[DFT (PBEsol)] AlHgSI (#156) (remark: doubtful: it relaxed to a cell whose proportions differ from the given one's by over 8%; without LO-TO splitting): highest-frequency Γ mode without LO–TO splitting = 445 cm⁻¹
[rev-vdW-DF2] GaAgCa2 (#225): lowest zone-centre optic mode frequency (negative when imaginary) = 71.54 cm⁻¹
[r2SCAN meta-GGA] Ba2HfZrP4 (P2/m): θ_D from the mean sound velocity = 330.1 K
[HSE06 hybrid DFT] Ga5InBN7 (#160): E_form = -0.32 eV/atom
[HLE16] Hf2SrBa2O7 (#139): effective mass of electrons = 0.64 m₀
[PET-OMat-S (machine-learned potential)] CdIn3Ga8 (P-4m2) (remark: doubtful: the cell and its end members may not have kept one structure): energy relative to the composition-weighted average of InGa2 and CdGa2 in their Fd-3m forms = -5.875 meV/atom
[SOGGA] Zr2BTe (#166): volume per atom = 18.7 A^3/atom
[DFT (PBEsol)] Zr3Li (#59): volume per atom = 20.6 A^3/atom
[SevenNet-l3i5 (machine-learned potential)] Mg6Ni3RhCo2 (#71) (remark: without LO-TO splitting): highest-frequency Γ mode without LO–TO splitting = 314 cm⁻¹
[SevenNet-l3i5+D3(BJ) (machine-learned potential)] vacancy-ordered double perovskite rubidium hexabromopalladate(IV): volume per atom = 31.1 A^3/atom [experimental value: volume = 27.94 Å³/atom (diffraction)]
[r2SCAN meta-GGA] PdTaGeSi (#31) (remark: without LO-TO splitting): highest-frequency Γ mode without LO–TO splitting = 388 cm⁻¹
[DFT (PBEsol)] La2Mn2O3Te2 (I4/mmm), -0.8% biaxial strain in the (100) plane (remark: doubtful: the result may have an error that comes from the set-up or the analysis): largest local magnetic moment (spin contribution) = 3.707 μ_B